Calculated properties

HfTiCN in P4/mmm, ε_biax = +2% in the (001) plane | AM05 | calculated bandgap 0.00 eV
wurtzite CdS in P63mc | GLLB-SC | calculated bandgap 2.32 eV [observed: band gap 2.42 eV]
ordered Sr0.5Ba0.5HfO3 in P4/mmm, ε_biax = -0.8% in the (110) plane | DFT (PBE) | calculated bandgap 3.60 eV
Zr3Se2S4 in P-1, fixed Sn3Se2S4 cell | HSE06@PBE | calculated bandgap 1.68 eV
ordered AlAs0.5P0.5 in P3m1, biaxially strained by +3% in the (10-10) plane, cell otherwise fixed | GW (G0W0 from PBE) | calculated bandgap 2.09 eV
VBiMg2N4 in I-4m2, fixed Mg2BiNbN4 cell | DFT (PBEsol) | calculated bandgap 0.00 eV
Ca3GeSe4 in Pmmm | WC | calculated bandgap 1.40 eV
ordered Zr1.5Ti0.5O3Se in Pm | GW (G0W0 from PBE) | calculated bandgap 2.48 eV